Computed values

According to DFT-PBEsol, hexagonal Ba5SrB2P2O6 (No. 187) has a static dielectric constant of 16.
According to HISS, orthorhombic AgAu2PSe4 (No. 23) (at 1.5 GPa) has an average volume per atom of 24 Å^3/atom.
According to DFT-PBEsol, MgZn3Si4As8 (P1) (remark: doubtful) has an ε_∞ (isotropic average) of 12.01 and a long-wavelength index of refraction (isotropic average) of 3.465.
At the PET-OMat-S (machine-learned potential) level, tetragonal Y4Rh3Pd (No. 123) shows a lowest zone-center optical phonon frequency (negative if imaginary) of 78.90 cm^-1.
At the DFT-PBEsol level, monoclinic ScGa (No. 11) shows an average volume per atom of 19 Å^3/atom. Experiment gives ScGa (Cmcm) a volume of 19.98 Å³/atom (diffraction).
At the rigid-ion Morse (force field) level, tetragonal ZrSnO4 (No. 119) (+2.4% biaxial strain in the (001) plane) shows a strain-induced change in total energy of 20.27 meV per atom and an average in-plane normal stress (+ tensile, − compressive) of 9.513 GPa.
According to DFT-HSE06, rhombohedral Ba4SrTe5 (No. 166) (+3.6% uniaxial strain along [0001], other dimensions held) has a lowest zone-center optical phonon frequency (negative if imaginary) of 31.66 cm^-1.
According to MACE-MPA-0 (machine-learned potential), monoclinic CdZn3Te4 (No. 6) has an E_form of -0.5 eV per atom.